DFT results

crystal; symmetry; theory; computed band gap [eV]; measured
Sr2TiGeN4; P4mm; HSE06; 1.2; -
Hf2OSeS2; Pmm2; r²SCAN+rVV10; 1.1; -
Ba2AsCl; I4_1/amd; HSE06; 1.1; -
RhNaGeO4; P-6; r²SCANh; 3.2; -
AgKSe; P4/nmm; r²SCAN+rVV10; 0.9; -
scandium fluoride (ScF3); P6/mmm; r2SCAN; 7.0; -
Fe2Mo2O9; R-3; r²SCAN+U; 2.9; -
SnNi2Ac2; Immm; r2SCAN; 0.0; -
silica sodalite (SiO2); Im-3m; HSE06; 7.2; SiO2 (phase not stated): band gap 9.0 eV (300 K)
K2CsAs; Fm-3m; HSE06; 1.7; -
AlB2-type tungsten diboride; -; r2SCAN; 0.0; WB2 (P63/mmc): band gap 0 eV (metallic, no gap)
TiRuP; Pnma; HSE06; 0.0; TiRuP (phase not stated): band gap 0 eV (a metal, no gap)